DFT results

Ta6MoW4Fe (Imm2) by hybrid DFT (HSE06) -> calculated band gap 0.00 eV
scheelite-type CaMoO4 (I41/a) by DFT-PBEsol -> average volume per atom 12.7 Å³/atom; vs experiment: volume 12.98 Å³/atom (diffraction)